Calculated properties

At the HSEsol level, YAl2N3 in P-3m1 shows a theoretical band gap of 1.64 eV.

At the DFT (PBEsol) level, ordered Mg0.5Zn0.5S in R3m shows a volume of 20.8 Å³ per atom.

According to DFT (PBEsol), substitutional silicon on the antimony site (site 2 of 3) in ordered GaAs0.4Sb0.6 in Cm (on 1 of 9 sublattice sites) has a lattice constant b of 4.186 Å and a change in volume per atom of -2.092 %.

At the DFT (PBE) level, ordered AlTa0.5Nb0.5O4 in Cm shows a formation energy of -2.66 eV per atom.

According to DFT (LDA), the (100) surface of Si2CN4 in Aea2 (8.3 Å film) has an electron affinity of 3.35 eV.

At the MACE-MPA-0 (machine-learned potential) level, the (11-20) surface of In3P2As in P3m1 (film 10.5 angstroms in thickness) shows a surface energy of 0.52 J/m².

According to DFT (PBEsol), the (111) surface of PdCd3 in Pm-3m (9.6 Å film) has a mean distance to the nearest neighbour of 2.829 Å, a distance between the film's outermost nuclei of 7.599 Å and a shortest distance between two atoms of 2.771 Å.

At the DFT (r2SCAN) level, Fe2Ni in Immm shows a density of states within about 0.4 eV of the Fermi level of 0.647 states/eV per atom, a spin polarisation near the Fermi level of -56.33 % and a largest spin moment on one atom of 2.873 μB.

According to HSE06@PBE, the (11-20) surface of MgCd2S2Se in P3m1 (film 8.4 angstroms in thickness) has a theoretical smallest direct gap of 2.837 eV.

According to DFT (PBE), the (110) surface of CaMgGe in F-43m (film 9.6 angstroms in thickness) has a mean distance to the nearest neighbour of 2.844 Å, a distance between the film's outermost nuclei of 7.611 Å and a shortest distance between two atoms of 2.781 Å.

According to PBE+D3(BJ), a freestanding sheet of ordered Zr0.25Ti0.75NCl in Cmm2 (2-layer stack) has a theoretical band gap of 0.56 eV.

According to DFT (PBEsol), substitutional zinc on the germanium site (site 2 of 2) in Mn3Co3Ge2 in Amm2 (doped with 25% zinc) has a density of states within about 0.4 eV of the Fermi level of 1.188 states/eV per atom, a spin polarisation near the Fermi level of -16.56 %, a net spin moment of the cell of 18.51 μB and a largest spin moment on one atom of 1.987 μB.

According to DFT (PBEsol), the neutral copper vacancy in cuprite (dicopper oxide) (24-site supercell, μ_O at the O-rich limit) has a formation energy of -0.12 eV.

At the DFT (PBE) level, the (110) surface of magnesium telluride (MgTe) in F-43m (film 6.9 angstroms in thickness) shows a mean distance to the nearest neighbour of 2.761 Å, a distance between the film's outermost nuclei of 4.914 Å and a shortest distance between two atoms of 2.742 Å.

Measurements on Ca4As2O (I4/mmm) find a = 4.537 Å. According to DFT (r2SCAN), anti-Ruddlesden–Popper Ca4As2O in I4/mmm has a lattice constant a of 4.547 Å and a lattice constant c of 15.40 Å.

At the r²SCAN+rVV10 level, substitutional silver on the sodium site in elpasolite dipotassium sodium aluminum hexafluoride (on 1 of 4 sublattice sites) (remark: doubtful: it includes the strain energy of another functional's geometry) shows a substitution energy of 4.64 eV.

At the DFT (r2SCAN) level, CaCd3 in Pm-3m shows a density of states within about 0.2 eV of the Fermi level of 0.533 states/eV per atom.

According to DFT (r2SCAN), the (110) surface of tetrataenite (NiFe) (film 7.0 angstroms in thickness) (remark: doubtful: it includes the strain energy of another functional's geometry) has a surface energy of 2.54 J/m².

Measurements on bulk GaS (P63/mmc) find a smallest direct gap of 2.92 eV (modulated reflectance at room temperature). At the DFT (LDA) level, a sheet of beta-GaS in P63/mmc (4 layers) shows a theoretical smallest direct gap of 1.747 eV.

At the r²SCAN+D3(BJ) level, substitutional bismuth on the tellurium site (2-fold site) in Sb2STe2 in C2/m (doped with 12.5% bismuth) shows a lattice constant a of 15.88 Å, a lattice constant b of 4.155 Å, a lattice constant c of 9.049 Å, a mean distance from the doped site to its 2 nearest neighbours of 2.986 Å and a change in volume per atom of -2.435 %.

According to DFT (PBEsol), Ba substituting for La in LaNbO4 in I41/a (1 in 4) (remark: doubtful: it includes the strain energy of another functional's geometry) has a substitution energy of 4.21 eV.

According to PBE+D3(BJ), a freestanding sheet of ordered GaTeCl0.5I0.5 in P2/m (4-layer stack) has a hole mass (harmonic mean over directions) of 0.442 m_e.

At the PBE+D3(BJ) level, a sheet of ZrTiTe4 in P2/m (1 layer) (remark: doubtful) shows a density of states within about 0.2 eV of the Fermi level of 0.346 states/eV per atom.

At the rev-vdW-DF2 level, substitutional zinc on the gallium site in Ga2AlSb3 in I-4m2 ((001)-oriented, in-plane biaxial strain of -1%, 1 of 10 sites doped) (remark: doubtful: it includes the strain energy of another functional's geometry) shows a substitution energy of 0.32 eV.

At the DFT (PBEsol) level, the (010) surface of HfTiN in Cmmm (film 11.2 angstroms in thickness) shows a work function of 3.64 eV.

According to DFT (PBEsol), the (11-20) surface of PtCoO2 in R-3m (film 7.0 angstroms in thickness) has a work function of 4.60 eV.

According to DFT (PBEsol), a neutral lead-on-hafnium antisite defect in Hf2ZrMoPb2 in C2/m (36-atom supercell) has a density of states within about 0.4 eV of the Fermi level of 0.631 states/eV per atom.

At the DFT (PBE) level, substitutional zinc on the platinum site in Ir3Pt in Cmmm (on 1 of 8 sublattice sites) shows a density of states within about 0.4 eV of the Fermi level of 1.170 states/eV per atom.

According to AM05, Si2GeSn in P3m1 (remark: doubtful) has a density of states within about 0.2 eV of the Fermi level of 0.093 states/eV per atom.

At the DFT (PBEsol) level, MgCdZn4O6 in P3 shows a hole mass (harmonic mean over directions) of 0.484 m_e, a shear modulus (Hill average) of 35.69 GPa, a Young's modulus (Hill average) of 98.25 GPa, a highest zone-centre vibration of the computed cell of 563.6 cm⁻¹ and an energy of mixing from MgZn2O3 and CdZn2O3 in the P31m structure of -6.289 meV/atom.

At the HSE06@PBE level, Rb2Mg2SbBi in P4mm shows a theoretical widest gap near the Fermi level of 1.318 eV and a theoretical gap between filled and empty levels of 1.318 eV.

According to DFT (LDA), the (110) surface of zinc-blende carborundum (d_slab = 12.4 Å, hydrogen termination) has an electron affinity of 3.43 eV.